DFT results

Formula & Symmetry & System & Functional & Calculated smallest direct gap [eV] & experiment \\
\hline
GaAl$_2$P$_2$As & #156 & +2% biaxial strain in the (0001) plane & GW (G0W0@PBEsol) & 2.031 & - \\
2H-Si & - & at 2 GPa & HSE06 hybrid DFT & 1.780 & Si (phase not stated) at ambient pressure: smallest direct gap = 3.4 eV (4.2 K, at the Γ point) \\
3C-SiC & - & - & DFT (PBEsol) & 4.459 & smallest direct gap = 6.0 eV (cubic, 300 K) \\
SiO$_2$ & #9 & - & HSE06@PBE & 7.532 & SiO2 (P42/mnm): optical gap = 8.75 eV (single crystal, 290 K, optical absorption threshold) \\